Compound & Space group & System & Method & Remark & V/N [Å³ per atom] & experiment \\
\hline
Sr$_2$Ag$_3$In & No. 8 & under an applied pressure of 3 GPa & HSEsol+SOC & - & 25 & - \\
RbLiCd3O4 & Cm & +1% uniaxial strain along [010] & MACE-MPA-0 (machine-learned potential) & - & 16 & - \\
HfCrN & No. 129 & - & DFT-PBEsol & - & 12 & - \\
Mg$_2$NF & No. 141 & under an applied pressure of 20 GPa & DFT-r2SCAN & - & 9 & Mg2NF (I41/amd) at ambient pressure: volume 11.00 Å³/atom (diffraction) \\
ReFeNi & P3m1 & - & PET-OMat-S (machine-learned potential) & not the ground state & 13 & - \\
Cd$_2$PbZnSTe$_3$ & No. 38 & - & r²SCANh+SOC & - & 30 & - \\
BaPdInGa & R3m & - & PET-MAD-S 1.6 (machine-learned potential) & - & 27 & - \\
SrAl2S4 & I422 & - & optB88-vdW & - & 24 & - \\
CaPt$_3$ZnAl & No. 10 & - & DFT-HSE06 & - & 18 & - \\
TaPd$_2$Al & No. 123 & - & DFT-HSE06 & - & 15 & - \\
Fe$_3$CoNi$_2$ & No. 123 & - & MACE-MPA-0 (machine-learned potential) & - & 11 & - \\
half-Heusler TaFeSb & - & +2.4% (111) biaxial strain & PET-OMat-S (machine-learned potential) & - & 18 & - \\
Ba$_2$LuO$_3$F & No. 129 & - & DFT-HSE06 & - & 18 & - \\
MgLa2TlN & P4/mmm & - & DFT-r2SCAN & - & 24 & - \\
K$_4$ZnSb$_2$ & No. 166 & -2% (10$\bar{1}$0) biaxial strain & vdW-DF-cx & - & 41 & - \\
titanium mononitride & - & +2.4% (111) biaxial strain & DFT-PBEsol & - & 10 & unstrained TiN (Fm-3m): volume 9.51 Å³/atom (diffraction) \\